We ran HSE06@PBE on a two-dimensional (2D) nanosheet of Si₃C₅ (+1.6% biaxial strain in its plane) and found that its calculated band gap E_g is 1.72 eV.

When CsKGe2Br6 (Pm) (-2% uniaxial strain along [100]) is calculated with PBEsol (remark: doubtful), the orientationally averaged effective hole mass (harmonic average) is 1.822 mₑ.

We ran PBEsol on hcp Co and found that its crystal density is 9.435 g/cm3, its ⟨d_NN⟩ is 2.440 angstrom, its a is 2.456 angstrom, its c-axis lattice parameter is 3.970 angstrom and its minimum distance from Co to any other atom is 2.440 angstrom. In the lab, it shows a density of 8.8 g/cm³ (hexagonal, 293 K) and a = 2.5, c = 4.06 Å (hcp).

When ThNi₂ (Fd3̄m, #227) is calculated with r2SCAN, the ν (Hill average) is 0.359, the aggregate compressional wave velocity V_P is 4.027 km s⁻¹, the polycrystalline transverse sound velocity is 1.889 km s⁻¹ and the θ_D from the mean sound velocity is 250.9 K.

When Cd5HgTe6 (C2/m) is calculated with PW91 (remark: doubtful), the near-Fermi-level density of states (DOS, window half-width ≈ 0.4 eV) is 0.214 states/eV per atom.

When Mn2SbBr (R3m) (on the lattice of Mn2AsBr) is calculated with LDA, the magnetic moment per atom is 0.04 μB/atom.

We ran PW91 on B₂NP (R3m, #160) (+2% biaxial strain in the (0001) plane) and found that its calculated minimum direct band gap is 1.264 eV.

We ran PBE0 on PbBi₂TiO₆ (R3, #146) (-1% biaxial strain in the (0001) plane) and found that its calculated band gap E_g is 3.76 eV.

When rock-salt GaN (-3% biaxial strain in the (001) plane) is calculated with HSE06@PBE, the calculated minimum direct band gap is 3.464 eV. Experiment gives unstrained GaN (P63mc) a band gap of 3.42 eV (direct).

We ran LDA on MnC₂O₆ (P2₁/c, #14) (spins ferromagnetic) and found that its magnetic moment per atom is 0.33 μB/atom.

When NbGe₂Sb (P3m1, #156) (on the lattice of VGe2Sb) is calculated with r2SCAN+D3(BJ), the ⟨d_NN⟩ is 2.633 angstrom and the mean first-shell distance at the Nb site is 2.712 angstrom.

When MoZrSe4 (P-6m2) is calculated with rev-vdW-DF2, the lowest zone-center optical phonon frequency (negative if imaginary) is 20.21 1/cm.